Calculated properties

Compound	Symmetry	System	Method	Remark	Result	experimental value
MgRuNiGa	F4̄3m	neutral Ni_Ru center, calculated in a cell of 32 atoms	mBEEF	-	electronic DOS in a window of about ±0.4 eV centered on the Fermi energy 0.373 states/eV per atom	-
B2 CoFe	Pm-3m	Bi substituting for Fe, 1 in 16	r²SCAN+rVV10	-	electronic DOS in a window of about ±0.4 eV centered on the Fermi energy 0.451 states/eV per atom; electron spin polarization in an energy window around E_F -41.24 %; total spin magnetic moment of the cell 74.06 Bohr magnetons; largest local magnetic moment (spin contribution) 3.130 Bohr magnetons	-
MnRh₂Al₃(1 1 0) slab	P4/mmm	8.3 Å thin film	DFT-PBEsol	-	calculated bandgap 0.00 eV	-
Cs₄RbCuSb₂	R3̄m	neutral V_Sb center, 32 atoms per supercell, pure elements as reference	DFT-r2SCAN	-	E_f 3.70 eV	-
BaBiSbO4	C2/m	-	MS0	-	reciprocal of the direction-averaged inverse hole effective mass 1.334 m_e	-
Ti₂Ru₃Ni₂Al₃(1 0 0) slab	C2/m	11.9 Å thin film	DFT-r2SCAN	-	average distance from each atom to its closest neighbor 2.457 angstrom; vertical distance between the film's topmost and bottommost nuclei 10.66 angstrom; minimum distance between any two atoms 2.309 angstrom	-
PdIr2Si2	C2/m	-	BEEF-vdW	-	electronic DOS in a window of about ±0.4 eV centered on the Fermi energy 0.464 states/eV per atom	-
Sc₂Zr₃N₄	P3̄m1	-	MACE-MPA-0 (machine-learned potential)	doubtful: the cell is unstable against strain in DFT	G_H 86.66 GPa; isotropic Young's modulus in the Voigt–Reuss–Hill (VRH) scheme 222.8 GPa; C11 359.3 GPa; C12 95.87 GPa; C13 86.00 GPa; C33 309.0 GPa	-
Co₂PtNi₂	-	film, in (001) orientation,, approximately 8 Å in thickness, {110}-oriented in the parent tetragonal frame, iron in place of the outermost cobalt	DFT-r2SCAN	-	electronic DOS in a window of about ±0.2 eV centered on the Fermi energy 0.697 states/eV per atom; electron spin polarization in an energy window around E_F -57.39 %; largest local magnetic moment (spin contribution) 3.349 Bohr magnetons	-
Sr₂TiGaO₆	Fm3̄m	neutral Oᵢ center, 30 atoms per supercell, pure elements as reference	MACE-MPA-0 (machine-learned potential)	-	E_f 1.40 eV	-
Y₄LuP₅	I4/m	-	DFT-PBEsol	-	electronic DOS in a window of about ±0.4 eV centered on the Fermi energy 0.130 states/eV per atom	-
monoclinic disilver carbonate	-	-	DFT-r2SCAN	-	unit-cell edge length a 3.180 angstrom; b-axis lattice constant 9.643 angstrom; lattice constant c 4.903 angstrom	a = 4.852, b = 9.553, c = 3.255 Å (diffraction structure refinement, on the paper's own axes)
Sr₃MgAl₈	R3m	Sn_Al center (site 2 of 4), on 1 of 32 sublattice sites	HISS	doubtful	electronic DOS in a window of about ±0.4 eV centered on the Fermi energy 0.435 states/eV per atom	-
Hf₂Ti₂N₃(0 0 1) slab	C2/m	5.1 Å thin film	r²SCAN+rVV10+SOC	-	specific surface energy 2.49 J/m^2	-
La2FeAlO6	I4/m	(100) surface, 8.1 Å film	HISS	not the ground state	total magnetic moment per atom 0.50 μB per atom	-
PdNb2S6	C2/m	neutral Pd-on-S antisite (site 2 of 3), 27-atom cell	r²SCAN+rVV10	-	average outward relaxation of the first-neighbor shell around the defect 0.026 angstrom; largest atomic shift in the host crystal 0.165 angstrom	-
cesium dibromoiodate(I)	R3̄m	(101̄0) slab, 14.8 Å thin film	r²SCAN+D4+SOC	-	ionization potential (IP) 5.85 eV	-
β-MoB2	R-3m	Pd substituting for Mo, 7.14% Pd	DFT-HSE06	-	electronic DOS in a window of about ±0.4 eV centered on the Fermi energy 0.199 states/eV per atom	-
CdHg₆Te₇	P1	neutral Cd_Hg center (site 4 of 6), calculated in a cell of 28 atoms	DFT-r2SCAN	-	calculated HOMO-LUMO gap 0.000 eV	-
post-perovskite magnesium metasilicate	-	Lu_Mg center, on 1 of 6 sublattice sites	DFT-r2SCAN	doubtful	energy of substitution 2.34 eV	-
Ca2PtGe2	C2/m	neutral Ca vacancy (8-fold site), 30-atom cell	DFT-r2SCAN	-	electronic DOS in a window of about ±0.4 eV centered on the Fermi energy 0.444 states/eV per atom	-
Mg₈Ga(0 0 1) slab	I4/mmm	6.6 Å thin film	SOGGA	-	work function 3.53 eV	-
MnFe₂PtNi₁₂	I4/mmm	neutral Mn_Ni center (next to 4 Fe and 8 Ni), 32 atoms per supercell, pure elements as reference	SevenNet-0 (machine-learned potential)	-	E_f 0.08 eV	-
MgY₂Cd₄	C2/m	-	DFT-r2SCAN	-	volume 24.2 Å^3/atom	-
Nb₁₄WRh	Cmmm	neutral W_Nb center (site 4 of 6), calculated in a cell of 32 atoms	HISS	-	electronic DOS in a window of about ±0.4 eV centered on the Fermi energy 0.854 states/eV per atom	-
Mn₆FeGaN₂	Fm3̄m	neutral Ga_Mn center, 40 atoms per supercell, pure elements as reference	PET-OMat-S (machine-learned potential)	-	E_f 1.82 eV	-
Sc₇Co₂S₂	Imm2	-	DFT-r2SCAN	-	unit-cell edge length a 3.524 angstrom; b-axis lattice constant 13.64 angstrom; lattice constant c 8.433 angstrom; calculated density 4.070 g/cm^3; average distance from each atom to its closest neighbor 2.617 angstrom; minimum distance between any two atoms 2.512 angstrom	-
CoPt₂Cu₄(1 0 0) slab	Immm	5.3 Å thin film	DFT-r2SCAN	-	average distance from each atom to its closest neighbor 2.496 angstrom; vertical distance between the film's topmost and bottommost nuclei 3.962 angstrom; minimum distance between any two atoms 2.449 angstrom	-
HfNiSi2	P4/nmm	(100) surface, 3.7 Å film	r²SCAN+rVV10	-	work function 4.61 eV	-
MgCd2SSe2	Imm2	(010) surface, 12.6 Å film	HSE12	-	EA 3.92 eV	-
Zr₄V₈W₄CN₇	Fmm2	-	r²SCAN+SOC	doubtful: it includes the strain energy of another functional's geometry	ZrV₂WN₂–ZrV₂WC₂ mixing energy (Pmma endmembers as reference) 2.006 meV/atom	-
Mg2Au3Bi	P4/mmm	(101) surface, 9.5 Å film	DFT-r2SCAN	-	electronic DOS in a window of about ±0.2 eV centered on the Fermi energy 0.400 states/eV per atom	-